Calculated properties

antiperovskite Cr$_{3}$GaN by DFT (PBEsol) -> volume 10.8 Å³/atom
ordered CsPbCl$_{1.5}$Br$_{1.5}$ [P$\bar{4}$m2] by PET-OMAD-S (machine-learned potential) -> volume 38.1 Å³/atom
CaCdZnSb$_{2}$ [P3m1] by DFT (PBE) -> volume 28.0 Å³/atom
β-BiI [C2/m], ε$_{biax}$ = +0.5% in the (100) plane by PET-OMAD-S+D3(BJ) (machine-learned potential) -> volume 35.9 Å³/atom; vs expt.: unstrained BiI (C2/m): volume 39.78 Å³/atom (diffraction)
BAl$_{3}$Sb$_{4}$ [Amm2] by PET-MAD-S 1.6 (machine-learned potential) -> volume 26.5 Å³/atom
AlB2-type HfB$_{2}$ [P6/mmm] by r2SCAN meta-GGA -> volume 9.9 Å³/atom; vs expt.: volume 9.90 Å³/atom (diffraction)
rutile TiO2 [P42/mnm] by PET-OMat-S (machine-learned potential) -> volume 10.7 Å³/atom; vs expt.: volume 10.41 Å³/atom (diffraction)
ordered W$_{0.5}$Mo$_{0.5}$ [P2$_{1}$/m] by MACE-MPA-0 (machine-learned potential) -> volume 15.9 Å³/atom
ordered K$_{0.5}$Li$_{0.5}$NbO$_{3}$ [R3] by DFT (PBE) -> volume 13.1 Å³/atom
CdHgSTe [P3m1] by Stillinger-Weber (force field) -> volume 29.1 Å³/atom
LaYO$_{3}$ [P3m1], ε$_{biax}$ = +1.5% in the (10$\bar{1}$0) plane by r2SCAN meta-GGA -> volume 15.2 Å³/atom
Ga$_{2}$AlB$_{3}$N$_{6}$ [P3m1] by rev-vdW-DF2 -> volume 10.0 Å³/atom
GeSi3O8 [Fmm2] by PET-MAD-S 1.6 (machine-learned potential) -> volume 18.3 Å³/atom
CuSeO4 [Cmcm] by SevenNet-l3i5 (machine-learned potential) -> volume 12.7 Å³/atom
Ru3O4 [Fd-3m] by CHGNet 0.3.0 (machine-learned potential) -> volume 11.3 Å³/atom
ordered In$_{0.5}$Ga$_{0.5}$As$_{0.5}$Sb$_{0.5}$ [Pmm2] by DFT (PBE) -> volume 30.1 Å³/atom
Mg$_{2}$ZnO$_{3}$ [C2/m], ε$_{biax}$ = -3% in the (010) plane by DFT (PBEsol) -> volume 9.2 Å³/atom
SrAl$_{2}$SnO$_{6}$ [I$\bar{4}$2m], under 6 GPa by r2SCAN meta-GGA -> volume 10.0 Å³/atom
TaVO5 [I4mm] by DFT (PBE) -> volume 17.4 Å³/atom; vs expt.: TaVO5 (Pnma): volume 16.19 Å³/atom (diffraction)
cubic NaTaO$_{3}$ by r2SCAN meta-GGA -> volume 12.3 Å³/atom; vs expt.: volume 12.15 Å³/atom (diffraction)
AuAlO$_{2}$ [P3m1] by PBE+D3(BJ) -> volume 12.7 Å³/atom
Cd4Hg2SSe5 [P3m1], +0.8% biaxial strain in the (11-20) plane by PBE+D3 -> volume 28.8 Å³/atom
Sn$_{2}$GeS$_{3}$ [P$\bar{3}$m1] by DFT (PBE) -> volume 23.6 Å³/atom
PbSiGe$_{2}$ [Pm], P1 site ordering, fraction of unlike pairs = 67% by PET-OMat-S (machine-learned potential) -> volume 27.2 Å³/atom